Computed values

cubic VSi (P213, no. 198) / DFT-HSE06 / Poisson's ratio (Hill) 0.353 / polycrystalline longitudinal elastic wave velocity v_l 7.536 km s⁻¹ / S-wave velocity of the polycrystalline material 3.596 km s⁻¹ / Debye temperature derived from elastic moduli 513.7 K
monoclinic LuInCl2Br4 (C2, no. 5) / HSE06+D3 / calculated band gap 4.05 eV
rhombohedral manganese monoselenide (R-3m, no. 166) / MACE-MPA-0 (machine-learned potential) / volume 20.1 Å^3/atom [measured: MnSe (P63mc): volume 24.70 Å³/atom (diffraction)]
monoclinic C4H8N2S2 (C2/c, no. 15) / r²SCAN+rVV10+SOC / volume 9.2 Å^3/atom [measured: volume 9.57 Å³/atom (273 K, diffraction)]
Nb3Ni4 (I4/mmm), +0.75% biaxial strain in the (110) plane / SOGGA / electronic density of states near the Fermi level (within about 0.2 eV) 0.693 states/eV per atom
Zr2Pt2GaAl (P-6m2), +6.75% shear strain between [1-100] and [0001] / DFT-r2SCAN / average nearest-neighbor distance ⟨d_NN⟩ 2.683 angstrom / distance from Zr to its farthest first-shell neighbor 3.073 angstrom
cubic MnCu2Ga (Fm-3m, no. 225), starting from the I4/mmm structure / r²SCAN-L / formation enthalpy -0.08 eV atom⁻¹
tetragonal Na2ZnSiS4 (I-4, no. 82), at 2 GPa / DFT-r2SCAN / volume 20.8 Å^3/atom